DFT results

AuCl (space group Fm3̄m, no. 225) by SevenNet-0 (machine-learned potential) -> atomic volume 22.5 Å³/atom
BiP3Se2Te4 (space group Imm2) by r²SCAN -> atomic volume 25.8 Å³/atom
La2RuVO6 (space group P4/mmm) by PBE -> atomic volume 12.3 Å³/atom
cubic perovskite BaBiO₃ by PBEsol -> atomic volume 16.6 Å³/atom [measured: BaBiO3 (C2/m): volume 16.35 Å³/atom (diffraction)]
rutile NbO₂, 8 GPa by revPBE -> atomic volume 11.7 Å³/atom [measured: NbO2 (I41/a) at ambient pressure: volume 11.71 Å³/atom (diffraction)]
MnO₃Sr (space group Pm3̄m, no. 221) by SevenNet-l3i5 (machine-learned potential) (remark: not the ground state) -> atomic volume 11.7 Å³/atom [measured: MnO3Sr (P63/mmc): volume 11.64 Å³/atom (diffraction)]
monoclinic InSe, 1.5 GPa by PET-OMat-S+D3(BJ) (machine-learned potential) (remark: doubtful) -> atomic volume 24.0 Å³/atom
Ag₂Cu₃NiSi₂ (space group R3m, no. 160), 3 GPa by r²SCAN -> atomic volume 12.8 Å³/atom
ferrite (Fe) by LDA -> atomic volume 10.5 Å³/atom [measured: volume 11.76 Å³/atom (298 K, diffraction)]
NiAs-type CuSn (space group P6₃/mmc, no. 194) by PBEsol -> atomic volume 18.3 Å³/atom [measured: volume 19.33 Å³/atom (diffraction)]
B₂CaO₆Sn (space group R3̄, no. 148) by PBE -> atomic volume 11.4 Å³/atom [measured: volume 10.96 Å³/atom (diffraction)]
spinel N₄Sn₃, 3 GPa by LDA -> atomic volume 12.5 Å³/atom
rock-salt InN (space group Fm3̄m, no. 225) by CHGNet 0.3.0 (machine-learned potential) -> atomic volume 13.2 Å³/atom [measured: InN (P63mc): volume 15.39 Å³/atom (diffraction)]
As₂Ga₃P (space group Imm2, no. 44) by PBEsol -> atomic volume 21.8 Å³/atom
beta-quartz GeO2 (space group P6222), at 6 GPa by LDA -> atomic volume 14.7 Å³/atom [measured: GeO2 (P42/mnm) at ambient pressure: volume 9.20 Å³/atom (diffraction)]
CaHf₂O₅ (space group Cmcm, no. 63), biaxially strained by +1.5% in the (001) plane by MACE-MPA-0 (machine-learned potential) -> atomic volume 15.1 Å³/atom
O₃PbTi (space group P4mm, no. 99), biaxially strained by +3.6% in the (100) plane by WC -> atomic volume 12.9 Å³/atom [measured: unstrained O3PbTi (P4mm): volume 12.67 Å³/atom (158 K, diffraction)]
CdInO₄Sc (space group R3m, no. 160), 2.5 GPa by PBEsol -> atomic volume 13.5 Å³/atom
AgPd₂Sb₂ (space group P3̄m1, no. 164), 2 GPa by PBE -> atomic volume 20.1 Å³/atom
ordered ZnS₀.₈₇₅Se₀.₁₂₅ (space group P3m1, no. 156) by Stillinger-Weber (force field) -> atomic volume 20.2 Å³/atom
K₂MoO₆Ti (space group P4/mmm, no. 123), 15 GPa by PBEsol -> atomic volume 11.1 Å³/atom
ordered Hf₀.₂₅Zr₀.₇₅O₂ (space group Pmm2, no. 25), uniaxially strained by -0.8% along [010] by PBEsol -> atomic volume 11.0 Å³/atom
Ni₄ZnZr (space group F4̄3m, no. 216), uniaxially strained by +0.8% along [001] by PBEsol -> atomic volume 12.5 Å³/atom
GaN₆Sc₄Y (space group Cmmm, no. 65), biaxially strained by +0.8% in the (010) plane by PBEsol -> atomic volume 11.6 Å³/atom